* hexagonal GaHfPd₂ (P6₃/mmc, hexagonal): r²SCAN cell volume per atom 16.8 Å^3/atom
* orthorhombic Co₇Ni₅ (Pmm2, orthorhombic): r²SCAN largest atomic magnetic moment 1.98 μ_B, J_s 1.49 T, unsigned degree of spin polarisation at E_F 72 %, E(lowest non-FM order) − E(FM) 52 meV per magnetic atom
* tetragonal CoO₆Ta₂ (P4₂/mnm, tetragonal): HSE cell volume per atom 11.4 Å^3/atom [experiment: volume = 11.43 Å³/atom (diffraction)]
* chalcopyrite GaLiTe₂(101): r²SCAN+rVV10 surface formation energy 0.47 J/m2
* tetragonal Al₂SiZr(112) (I4̄m2, tetragonal): r²SCAN work function 4.12 eV
* SrZrO3 (Pnma): r²SCAN+rVV10, without spin-orbit coupling, over all directions CBM effective mass 0.80 mₑ
* orthorhombic CaGa₂La (Amm2, orthorhombic): r²SCAN net magnetization 0.00 Bohr magnetons per atom
* monoclinic Cd₃Ga₂Te₆ (C2, monoclinic): r²SCAN cell volume per atom 33.6 Å^3/atom
* monoclinic Ag₂CdSe₄Sn (Pm, monoclinic): r²SCAN+rVV10 elongation ratio of the Wulff shape 1.05, equilibrium crystal shape (ECS) flatness 1.252, surface area fraction of the dominant form on the equilibrium crystal shape 19 %, weighted surface energy γ̄ (Wulff shape) 0.39 J/m2, energy of formation of a 5 nm nanocrystal -0.245 eV atom⁻¹, Wadell sphericity of the Wulff polyhedron 0.94
* tetragonal GeO₅Sr₃ (I4cm, tetragonal): r²SCAN ΔE_f -2.77 eV atom⁻¹
* KTl4Se2I (I4/mcm): G₀W₀@r²SCAN calculated fundamental band gap from G₀W₀ 1.06 eV
* rhombohedral AgNO₃ (R3̄c, rhombohedral): derived from a search for surface states (r²SCAN) (remark: may differ on a face or cut of like energy) semilocal E_g(surface)/E_g(bulk) 97 %
* monoclinic C₂Mo₅ (C2/c, monoclinic): r²SCAN net magnetization 0.00 Bohr magnetons per atom
* double perovskite O₆Sr₂WZn (P2₁/c, monoclinic): r²SCAN ΔE_f -2.71 eV atom⁻¹
* monoclinic Bi₇Br₈Rh (P2₁/c, monoclinic): r²SCAN+rVV10 density ρ 7.06 g/cm^3, formation energy with respect to competing phases 32 meV atom⁻¹, energy of cohesion 2.78 eV atom⁻¹
* tetragonal MnNi₂ (I4₁/amd, tetragonal): r²SCAN (remark: the magnetic order is undecided) net magnetization 1.63 Bohr magnetons per atom
* tetragonal CaF₈HfLi₂ (I4̄, tetragonal): r²SCAN ΔE_f -3.86 eV atom⁻¹
* tetragonal B₄Co₄N₃Y₃ (I4/mmm, tetragonal): r²SCAN B_0 215 GPa
* triclinic CaCr₈F₄₈Mg₃ (P1̄, triclinic): r²SCAN+U+rVV10 (remark: the magnetic order is undecided) largest atomic magnetic moment 0.85 μ_B, J_s 0.13 T, E(lowest non-FM order) − E(FM) 0.0 meV per magnetic atom
* layered perovskite K₂O₇SrTa₂(001): r²SCAN ΔE_ads(H₂O) at a metal/metalloid cation site -0.70 eV, ΔE_ads(NH₃) at a metal/metalloid cation site -0.35 eV, cation-site adsorption energy of H₂O relative to that of NH₃ -0.35 eV
* orthorhombic As₂Sc₇Te₂ (Imm2, orthorhombic): r²SCAN+rVV10 rigidity modulus 48 GPa, Young's modulus E 119 GPa
* wurtzite-derived N₃SbZn₂: a fit to the RPA's screening (on r²SCAN's bands) reciprocal screening length 1.36 Å⁻¹
* hexagonal GaIrTh(112̄0) (P6̄2m, hexagonal): r²SCAN surface formation energy 1.43 J/m2
* monoclinic Nb₂O₈TiZn (C2/c, monoclinic): r²SCAN+rVV10 density ρ 5.40 g/cm^3, energy of cohesion 6.44 eV atom⁻¹